## TaWS2Se2 (space group P3m1, #156), +0.75% biaxial strain in the (0001) plane
rVV10 results
volume: 21 Å3/atom

## GaAl2Sb3 (space group P3m1, #156), +1.2% uniaxial strain along [0001]
PBE results
mean transverse strain ε_trans: -0.224 %

## ordered CdS0.5Se0.5 (space group P-4m2, #115), +4.5% biaxial strain in the (001) plane, other dimensions held
PET-OMat-S (machine-learned potential) results
lowest zone-centre optic mode frequency (negative when imaginary): 52.70 1/cm

## InBAlN3 (space group P21, #4), -1.2% uniaxial strain along [010]
MACE-MPA-0 (machine-learned potential) results
volume: 10 Å3/atom

## SrHfSb2Te2 (space group P4mm, #99)
PBEsol results
bulk modulus: 59 GPa

## CdZn5O6 (space group R3)
PBEsol results
mass density: 5.927 g/cc
nearest-neighbor distance averaged over all atoms: 1.988 Å
a: 5.717 Å
lattice parameter c: 15.90 Å
avg. NN distance at the Cd site (4 neighbors): 2.177 Å

## In3Li5O4 (space group C2/m, #12)
PBEsol results
volume: 15 Å3/atom

## Ta3VO10 (space group Pm), at 3 GPa
PET-OMat-S (machine-learned potential) results
volume: 13 Å3/atom

## ordered In0.75Ga0.25Se0.75S0.25 (space group P3m1, #156)
MACE-MPA-0+D3(BJ) (machine-learned potential) results
remark: without LO-TO splitting
ω_max(Γ): 280 1/cm

## ordered In0.2Ga0.8P (space group Imm2, #44), +4.5% uniaxial strain along [100], other dimensions held
SevenNet-0 (machine-learned potential) results
strain energy per atom: 14.67 meV atom⁻¹
uniaxial stress (+ tensile, − compressive): 4.661 GPa

## Mn3Sn (space group P63/mmc)
r²SCAN results
remark: doubtful: it includes the strain energy of another functional's geometry
ΔHf: 0.2 eV/atom

## B1 sodium bromide
HSE06 results
calculated band gap Eg: 5.2 eV
experimental value: band gap = 7.1 eV

## barium titanium oxide (space group Amm2, #38), +1.5% biaxial strain in the (010) plane
LDA results
calculated band gap Eg: 2.1 eV
experimental value: unstrained BaTiO3 (tetragonal, P4mm): band gap = 3.3 eV

## Al2PAs (space group Pmn21)
LDA results
remark: doubtful
static dielectric constant: 11

## thortveitite-type manganous pyrophosphate (space group C2/m, #12), +1% biaxial strain in the (100) plane, other dimensions held
HSE06 results
calculated band gap Eg: 4.6 eV

## Li2NbPO6 (space group R3, #146)
PBE results
remark: without LO-TO splitting
ω_max(Γ): 775 1/cm

## perovskite caesium cadmium fluoride, +1% biaxial strain in the (111) plane
PBE results
strain energy per atom: 0.915 meV atom⁻¹
average of the two in-plane principal stresses (tension taken as positive): 0.819 GPa

## ordered Si0.5Ge0.5O2 (space group P21/c, #14)
MACE-MPA-0 (machine-learned potential) results
ΔHf: -2.3 eV/atom

## YGa3 (space group Pm-3m, #221)
PBEsol results
volume: 19 Å3/atom

## CaWO4 (space group I41/a)
PBE results
volume: 14 Å3/atom
experimental value: volume = 13.04 Å³/atom (298 K, diffraction)

## Cs2YAgCl6 (space group P4/mmm, #123), P4/mmm order with 67% unlike pairs
PBE results
remark: doubtful: it includes the strain energy of another functional's geometry
relative energy E_rel (reference: Fm-3m ordering): 24.23 meV atom⁻¹

## AgTi3Se6 (space group P-3m1, #164)
PBE+D3(BJ) results
mass density: 5.993 g/cc
nearest-neighbor distance averaged over all atoms: 2.575 Å
a: 3.525 Å
lattice parameter c: 18.68 Å
avg. NN distance at the Ag site (6 neighbors): 2.805 Å

## MoReTe4, sheet
revPBE results
DOS within ~0.2 eV of EF: 0.357 states/eV per atom

## SrSnI2 (space group P-3m1)
SevenNet-l3i5 (machine-learned potential) results
bulk modulus: 19 GPa

## Y2SeTe2 (space group P-6m2, #187)
MACE-MPA-0 (machine-learned potential) results
Voigt–Reuss–Hill shear modulus: 15.91 GPa
VRH Young's modulus: 42.28 GPa
elastic stiffness constant C11: 68.01 GPa
elastic stiffness constant C12: 47.01 GPa
elastic stiffness constant C13: 6.51 GPa
elastic stiffness constant C33: 113.3 GPa

## Mg2Zn (space group P-62m, #189)
revPBE results
DOS within ~0.2 eV of EF: 0.355 states/eV per atom
energy difference ΔE with respect to the P-6m2 phase: -22.08 meV atom⁻¹

## ZrMoCN (space group P3m1, #156), +1.5% uniaxial strain along [0001]
PET-MAD-S 1.6 (machine-learned potential) results
volume: 12 Å3/atom

## Cu2Cd3P10 (space group R3m, #160), +1% uniaxial strain along [1-100]
PBE results
remark: doubtful
harmonic mean of the directional hole effective masses: 0.465 m₀

## Ti2AlO4 (space group Fd-3m, #227), at 3 GPa
PBEsol results
DOS within ~0.4 eV of EF: 0.478 states/eV per atom

## ordered Cd0.5Zn0.5SnSb2 (space group C2, #5)
PBE results
calculated band gap Eg: 0.0 eV

## LiAuB2Si2 (space group P-3m1, #164)
TPSS results
DOS within ~0.2 eV of EF: 0.157 states/eV per atom

## Cs4MnAs2Cl12 (space group R-3m, #166)
PET-OMat-S+D3(BJ) (machine-learned potential) results
remark: without LO-TO splitting
ω_max(Γ): 317 1/cm